Computed values

[DFT-PBE] AlLaBa(010) surface in Cmcm: work function = 2.26 eV
[VASP (PBEsol with hybrid band edges)] germanium containing 10^17.7 thallium atoms per cm³ and grown at 400 °C (remark: in holes, at the solubility limit): log10 of the doping limit per cm³ = 13.63
[VASP (PBEsol with hybrid band edges)] ZnTe grown at 700 °C (anion share 0.1) with Na at a doping level of 10^20.2 cm⁻³: log10 of the holes per cm³ = 15.48, acceptor level = 0.0447 eV, log10 of the compensating charge per cm³ = 18.89, supersaturation = 0.284 eV
[r2SCAN+rVV10] ZnS (zinc sulfide) in P4_2/mnm: volume = 20.3 Å³ per atom [observed: ZnS (P63mc): volume = 19.81 Å³/atom (diffraction)]
[DFT-r2SCAN] GaIr5 in P6_3/mcm: formation energy = -0.04 eV per atom
[DFT-PBE] Au2BaGe2(103) surface in I4/mmm: surface energy = 0.50 J/m²
[r2SCAN+rVV10] Li4TiS4 in I222, (001) surface: semilocal ionisation energy = 5.51 eV, semilocal electron affinity = 2.78 eV
[PET-MAD] RuNiNdP2(001) surface in P4/nmm: transition-state energy for splitting CO by a learned potential, which relaxed the structures = -1.55 eV, adsorption energy of whole CO by a learned potential, which relaxed the structures = -2.40 eV, energy of CO's fragments side by side by a learned potential, which relaxed the structures = -2.73 eV
[DFT-r2SCAN] α-PbO2-type magnesium fluoride: volume = 10.7 Å³ per atom [observed: MgF2 (P42/mnm): volume = 10.88 Å³/atom (diffraction)]
[DFT-HSE06] HfY2Te5 in C2/m: calculated band gap = 0.77 eV
[r2SCAN+rVV10] PtBaRaCs in P3m1: calculated band gap = 0.00 eV
[DFT-r2SCAN] NiMgPr4(100) surface in F-43m, NSP calculation: surface energy = 0.94 J/m²